| Formula | Symmetry | Case | lab value | Functional | Remark | Result |
|---|---|---|---|---|---|---|
| ordered Mg₀.₇₅Cd₀.₂₅Se | P-43m | temperature: 300 | - | Boltzmann equation in the hybrid HSE06 | - | average lattice thermal conductivity at room temperature from the Boltzmann transport equation (HSE06) 9.60 W m-1 K-1; lattice thermal conductivity along the least conductive direction at room temperature (BTE, HSE06) 9.60 W m-1 K-1; κL anisotropy (max/min) at room temperature from the HSE06 phonon BTE 1.00; average phonon linewidth-to-frequency ratio at room temperature from the Boltzmann transport equation with HSE06 0.82 % |
| rhombohedral antimony tritelluride | R-3m | - | thermal conductivity 4 W/(m K) (in the basal plane, bulk, approximate), thermal conductivity 1.6 W/(m K) (single crystal, 2.1e+20 carriers per cm³, along c, 300 K, p-type) | r2SCAN+D4 | - | lattice thermal conductivity along the a axis at room temperature from the Boltzmann transport equation with r2SCAN 1.94 W m-1 K-1; κL along b at room temperature (r2SCAN, phonon BTE) 1.94 W m-1 K-1; lattice thermal conductivity κL in the c direction at room temperature from the phonon BTE with the r2SCAN functional 0.61 W m-1 K-1; fractional four-phonon contribution to the inverse lifetime of heat-carrying phonons at room temperature from Boltzmann transport theory at the r2SCAN level 9.0 %; MFP below which phonons contribute 50% of κ_lat at room temperature (r²SCAN, BTE) 15.9 nm; isotope-pure κph at room temperature, averaged over directions (BTE, r2SCAN) 1.50 W m-1 K-1 |
| BaPr2Se3 | P-3m1 | - | - | r2SCAN | - | r2SCAN superconducting coherence length in the clean limit 1398 nm; r2SCAN London penetration depth λL in the clean limit 76 nm; λ⟨ω²⟩ (r2SCAN) 68 meV²; logarithmic moment ω_log of the Eliashberg spectral function at the r2SCAN level 10.6 meV |
| MnPt₃O₈ | P2/m | - | - | r2SCAN | without scattering by spins | lattice thermal conductivity along the a axis at room temperature from the Boltzmann transport equation with r2SCAN 15.63 W m-1 K-1; κL along b at room temperature (r2SCAN, phonon BTE) 57.13 W m-1 K-1; lattice thermal conductivity κL in the c direction at room temperature from the phonon BTE with the r2SCAN functional 24.88 W m-1 K-1; isotope-pure κph at room temperature, averaged over directions (BTE, r2SCAN) 32.77 W m-1 K-1; lattice contribution to the thermal conductivity at room temperature, maximized over direction (Boltzmann equation, r2SCAN functional) 57.13 W m-1 K-1 |
| SrSeF | C2/m | - | - | r2SCAN+U | - | magnetization M 0.0 Bohr magnetons per atom |
| Ti₂Ni₂In | P4/mbm | - | - | r2SCAN | - | crystal density 7.39 g cm⁻³; energy relative to the most stable decomposition products 5 meV per atom; cohesive energy 4.65 eV per atom; electronic density of states at the Fermi level N(EF) 0.53 per eV per atom |
| ThFe₄Sb₁₂ | Im-3 | - | - | PBEsol | - | rigidity modulus 71 GPa; modulus of elasticity in tension 173 GPa |
| ordered Mg₀.₈Cd₀.₂S | Cmc2₁ | - | - | HSE06 | - | calculated minimum direct band gap 3.94 eV |
| GaAs5 | Pna21 | (130) surface | - | r2SCAN+rVV10 | perhaps lowered by a distortion | surface formation energy 0.3 J/m² |
| Mo₂TcSe | P4/nmm | - | - | r2SCAN | - | crystal density 9.00 g cm⁻³; cohesive energy 5.08 eV per atom; electronic density of states at the Fermi level N(EF) 0.944 per eV per atom |
| chalcopyrite ZnSnN2 | I-42d | temperature: 300, grain: 20 | - | Boltzmann equation in r2SCAN | - | mean κ_lat at room temperature obtained by solving the phonon Boltzmann equation with r2SCAN force constants 48.00 W m-1 K-1; lattice thermal conductivity along the least conductive direction at room temperature (BTE, r2SCAN) 46.07 W m-1 K-1; highest-to-lowest directional ratio of lattice thermal conductivity κl at room temperature obtained by solving the BTE with r2SCAN force constants 1.13; mean relative phonon linewidth at room temperature (BTE, r2SCAN) 0.40 %; proportion of κL due to wave-like phonon tunnelling at room temperature (Boltzmann equation, r2SCAN) 1.00 %; mean phonon thermal conductivity κph at room temperature and 20 nm grain size calculated with the r2SCAN functional 8.4 W m-1 K-1 |
| Ba₃LaSi₄ | Pmm2 | - | - | r2SCAN | - | rigidity modulus 21 GPa; modulus of elasticity in tension 53 GPa |
| TiAsTe | P4/nmm | - | TiAsTe (Immm): volume 20.00 Å³/atom (153 K, diffraction) | a learned potential, on a structure that the potential relaxed and DFT didn't | - | MLIP-relaxed volume (no DFT relaxation) 21.20 Å^3/atom; ΔEf with both energy and relaxation from an ML potential instead of DFT -0.662 eV per atom; energy relative to competing phases from a machine-learning potential, on a geometry optimized with the potential but not with DFT 115 meV per atom |
| Pr₂Co₃Al₉ | Cmcm | - | - | r2SCAN | - | transport spin polarisation Pt (negative for minority spin) 0.00 %; lowest Drude plasma frequency in any crystal direction 1.74 eV; largest plasma energy ħω_p along any direction 2.99 eV; resistivity–mean free path product 24.8 10⁻¹⁶ Ω m²; best-axis resistivity scaling figure of merit ρ0 × λ 17.7 10⁻¹⁶ Ω m²; ρλ along the worst axis 49.7 10⁻¹⁶ Ω m² |
| Hg₂Cd₂ZnTe₅ | I-4m2 | - | - | r2SCAN+rVV10 | - | bulk modulus B 45 GPa |
| Cd₇Ga₃Sb₃S₇ | Pmm2 | - | - | r2SCAN | - | magnetization M 0.0 Bohr magnetons per atom |